Calculated properties

Within PET-OMat-S (machine-learned potential), PdFeTe2Se2 in P2/m (remark: doubtful: it relaxed to a cell whose proportions differ from the given one's by over 8%) is found to have a softest optical mode frequency at q = 0 (negative if unstable) of 80.25 1/cm. K3Cl2Br in P-3m1 ((0001) in-plane biaxial strain of +2%) was studied in GW (G₀W₀@PBE), where its calculated direct band gap equals 7.290 eV. Within DFT (PBEsol), a free-standing 2D crystal of MoReS4 is found to have a DOS within ~0.2 eV of EF of 0.493 states/eV per atom. Within r2SCAN meta-GGA, Sn3SiO8 in R-3 (+1% uniaxial strain along [11-20]) is found to have an E(ε) − E(0) of 1.015 meV/atom and a uniaxial stress (tension positive) of 3.462 GPa. Within r2SCAN meta-GGA, Co3Ni in P2/m (remark: doubtful: it includes the strain energy of another functional's geometry) is found to have an enthalpy of formation of -0.01 eV/atom. LuGa2AlS6 in R3 was studied in DFT (PBE), where its enthalpy of formation equals -0.96 eV/atom. Within DFT-LDA, Ta2Mo2SeTe7 in Pm (+1.5% biaxial strain in the (001) plane) is found to have a DOS within ~0.4 eV of EF of 0.479 states/eV per atom. A free-standing 2D crystal of BiSbSTe2 (in-plane εxx = εyy = -1%) was studied in revPBE, where its ionization potential equals 5.10 eV. Sn3STe2 in P-3m1 (uniaxial strain ∥ [0001]: +1%) was studied in DFT (PBE), where its volume per atom equals 30.1 Å3/atom. A free-standing 2D crystal of SnS (uniaxial strain of +0.8% parallel to the shortest primitive vector) was studied in DFT (PBEsol), where its electron affinity (EA) equals 3.23 eV. Within DFT (PBEsol), TiSi2C3 in P3m1 ((0001) in-plane biaxial strain of -1.5%) is found to have a calculated bandgap energy of 1.05 eV. Within WC, Fe2CoNiB4 in Pm is found to have a DOS within ~0.2 eV of EF of 0.493 states/eV per atom, a spin polarisation in the vicinity of the Fermi level of -54.50 % and a max. atomic spin moment ms of 0.677 μB. Within DFT (PBEsol), Ag2O3 in Fdd2 (-1% uniaxial strain along [001]) is found to have a hole conductivity effective mass (directional harmonic mean) of 2.719 m₀, an E(ε) − E(0) of 0.170 meV/atom and a uniaxial stress (tension positive) of -0.383 GPa. Within MACE-MPA-0 (machine-learned potential), TaRuCo2 in P4/mmm (shear strain of +1.8% between the [110] and [001] directions) is found to have an E(ε) − E(0) of 2.021 meV/atom and a shear stress of 2.747 GPa. Within DFT (PBE), ScVSn2 in Pmn21 (ferromagnetically ordered) is found to have a total magnetic moment per atom of 0.36 μ_B/atom. Within PET-OMat-S (machine-learned potential), Si4C3Ge in R3m (remark: doubtful: it includes the strain energy of another functional's geometry) is found to have an enthalpy of formation of 0.04 eV/atom. ordered Mg0.75Zn0.25Te in P-43m ((111) in-plane biaxial strain of -2%) was studied in TPSS, where its volume per atom equals 32.1 Å3/atom. Within PET-OMat-S (machine-learned potential), TaNbC in P-3m1 ((11-20) in-plane biaxial strain of -0.75%) is found to have a volume per atom of 14.0 Å3/atom. Within DFT (PBEsol), AlN (shear strain of +3.6% between the [0001] and [11-20] directions) is found to have a calculated bandgap energy of 4.11 eV. In experiments on unstrained AlN (wurtzite, P63mc), the band gap is 6.2 eV (298 K). BiNbO4 in Pnna (shear strain of +4.5% between the [100] and [010] directions) was studied in HSE06 hybrid DFT (remark: doubtful: the step to a band edge, which was taken from another method's bands, may not hold here), where its calculated direct band gap equals 4.456 eV. Experiment gives unstrained BiNbO4 (P-1) a band gap of 3.36 eV (powder, diffuse reflectance). ordered InGa0.5Al0.5S3 in P-6m2 was studied in GW (G₀W₀@PBE), where its calculated bandgap energy equals 0.90 eV. α-Ga2O3 in R-3c (+1.5% uniaxial strain along [1-100]) was studied in MACE-MPA-0 (machine-learned potential), where its volume per atom equals 10.0 Å3/atom. As measured, unstrained Ga2O3 (C2/m) has a volume of 10.44 Å³/atom (273 K, diffraction). Within r2SCAN+rVV10, TiS2 in P-3m1 ((0001) in-plane biaxial strain of +2.4%) is found to have a softest optical mode frequency at q = 0 (negative if unstable) of 133.0 1/cm. Ge2Ga2Te5 in P-3m1 was studied in rev-vdW-DF2, where its volume per atom equals 27.1 Å3/atom.